| Crystal | Space group | lab value | Theory | Atomic volume [Å3/atom] |
|---|---|---|---|---|
| GaMg₂CsSe₄ | No. 121 | - | r²SCAN | 28.7 |
| Nb₃Te₄ | No. 176 | volume 25.69 Å³/atom (diffraction) | r²SCAN | 26.5 |
| Mg2Cd2Hg2TeS5 | C2 | - | r²SCAN | 26.2 |
| Sn₂CN₄ | No. 41 | - | vdW-DF2 | 20.0 |